Simulation summary

In experiments on KPb2Cl5 (P21/c), the shear modulus is 11.1 GPa (G55, approximate) and the Young's modulus is 29.9 GPa (single crystal, E1, along axis 1, approximate). We ran vdW-DF2 on KPb2Cl5 [P2_1/c, #14] and found that its isotropic shear modulus is 10.6 GPa, its isotropic Young's modulus is 27.5 GPa, its Poisson's ratio of a randomly oriented polycrystal is 0.301, its elastic stiffness c11 is 39.3 GPa, its elastic stiffness c12 is 16.5 GPa and its elastic stiffness c13 is 19.1 GPa.
Experiment gives Na2S (Fm-3m) a C11 of 81.4 GPa (antifluorite) and a C12 of 33.4 GPa (antifluorite). When antifluorite Na2S is calculated with RPBE, the isotropic shear modulus is 17.1 GPa, the isotropic Young's modulus is 41.8 GPa, the Poisson's ratio of a randomly oriented polycrystal is 0.225, the elastic stiffness c11 is 50.1 GPa, the elastic stiffness c12 is 13.0 GPa and the elastic stiffness c13 is 13.0 GPa.
As measured, TaB2 (P6/mmm) has a shear modulus of 228 GPa (powder) and a Young's modulus of 551 GPa (powder). We ran BLYP on AlB2-type TaB2 [P6/mmm] and found that its isotropic shear modulus is 159 GPa, its isotropic Young's modulus is 401 GPa, its Poisson's ratio of a randomly oriented polycrystal is 0.259, its elastic stiffness c11 is 545 GPa, its elastic stiffness c12 is 131 GPa and its elastic stiffness c13 is 207 GPa.
Measurements on Ta4AlC3 (P63/mmc) find a shear modulus of 132 GPa (β, 413 MAX phase), a Young's modulus of 324 GPa and a Poisson's ratio of 0.23 (β). We ran r²SCAN+D4 on Ta4AlC3 MAX phase and found that its isotropic shear modulus is 161 GPa, its isotropic Young's modulus is 398 GPa, its Poisson's ratio of a randomly oriented polycrystal is 0.236, its elastic stiffness c11 is 466 GPa, its elastic stiffness c12 is 161 GPa and its elastic stiffness c13 is 154 GPa.
In experiments on NbO2 (I41/a), the shear modulus is 97.19 GPa (tetragonal, 296 K, Hill average from single-crystal constants, ultrasonic pulse), the Poisson's ratio is 0.318 (tetragonal, 298 K, Hill average from single-crystal constants, ultrasonic pulse), the C11 is 433 GPa (single crystal, 293 K), the C12 is 93 GPa (low-temperature phase (distorted rutile), single crystal, low temperature) and the C13 is 171 GPa (single crystal, 293 K). We ran r²SCAN+rVV10 on body-centered tetragonal NbO2 [I4_1/a, #88] and found that its isotropic shear modulus is 90.6 GPa, its isotropic Young's modulus is 242 GPa, its Poisson's ratio of a randomly oriented polycrystal is 0.334, its elastic stiffness c11 is 408 GPa, its elastic stiffness c12 is 123 GPa and its elastic stiffness c13 is 182 GPa.
Measurements on Be2SiO4 (R-3) find a shear modulus of 98.9 GPa (phenacite, single crystal, 298 K, isotropic average), a C11 of 341.9 GPa, a C12 of 148 GPa (phenacite, single crystal, 298 K) and a C13 of 136 GPa (phenacite, single crystal, 298 K). When Be2SiO4 [R-3] is calculated with vdW-DF3-opt2, the isotropic shear modulus is 95.9 GPa, the isotropic Young's modulus is 245 GPa, the Poisson's ratio of a randomly oriented polycrystal is 0.276, the elastic stiffness c11 is 314 GPa, the elastic stiffness c12 is 136 GPa and the elastic stiffness c13 is 87.9 GPa.
In experiments on Ni3Sn4 (C2/m), the shear modulus is 50 GPa (293 K, from Young's modulus and Poisson's ratio measured in compression), the Young's modulus is 133.3 GPa (293 K, static compression test) and the Poisson's ratio is 0.33 (static compression test). When Ni3Sn4 [C2/m, #12] is calculated with B3LYP, the isotropic shear modulus is 40.8 GPa, the isotropic Young's modulus is 107 GPa, the Poisson's ratio of a randomly oriented polycrystal is 0.307, the elastic stiffness c11 is 165 GPa, the elastic stiffness c12 is 61.3 GPa and the elastic stiffness c13 is 54.5 GPa.
When crednerite CuMnO2 is calculated with AM05, the isotropic shear modulus is 40.3 GPa, the isotropic Young's modulus is 108 GPa, the Poisson's ratio of a randomly oriented polycrystal is 0.345, the elastic stiffness c11 is 106 GPa, the elastic stiffness c12 is 57.5 GPa and the elastic stiffness c13 is 83.2 GPa.